Crystal; Space group; System; Theory; Remark; Result; lab value
MoWNb2Se8; Imm2; ε_biax = +1% in the (010) plane; PBE+D3(BJ); -; atomic volume 20.8 Å^3/atom; -
NbSi2C3; I-4m2; -; SCAN; -; density of states N(E) averaged over approximately EF ± 0.2 eV 0.440 states/eV per atom; -
BiScO2Te; I4mm; ε_biax = -3% in the (110) plane; PBE; -; atomic volume 18.0 Å^3/atom; -
AlIn3PAs3; P3m1; -; PBE+D3; -; atomic volume 26.9 Å^3/atom; -
NiPt; R-3m; -; PBE; -; "density of states N(E) averaged over approximately EF ± 0.2 eV 1.403 states/eV per atom; average band velocity magnitude at EF 3.425 10⁵ m/s; spin polarization near EF -63.26 %; largest atomic spin magnetic moment 0.765 Bohr magnetons"; Ni0.5Pt0.5 (alloy, Fm-3m): ordered moment = 0.28 μB (for Ni, magnetic diffuse neutron scattering)
BaSrTi2O6; P4/mmm; -; revPBE; -; calculated lowest direct bandgap 1.878 eV; BaSrTi2O6 (alloy, Pm-3m): smallest direct gap = 3.96 eV (film, optical transmittance)
TiMoVN3; Imm2; at 3 GPa; PBEsol; -; atomic volume 9.2 Å^3/atom; -
LaSbFe2O6; R3; -; PBE; -; ΔEf -1.78 eV atom⁻¹; -
kesterite copper zinc tin selenide; -; [001] axis strained uniaxially by -2.25%; PBE; -; atomic volume 23.8 Å^3/atom; unstrained Cu2ZnSnSe4 (I-42m): volume = 22.93 Å³/atom (diffraction)
MgPb2Se2Te; Immm; -; r2SCAN; -; atomic volume 28.2 Å^3/atom; -
ReSSe; -; sheet; PBE; -; density of states N(E) averaged over approximately EF ± 0.2 eV 0.864 states/eV per atom; -
monoclinic WO3; P21/c; +1.5% biaxial strain in the (001) plane; PBE; doubtful; orientationally averaged effective hole mass (harmonic average) 1.753 m_e; -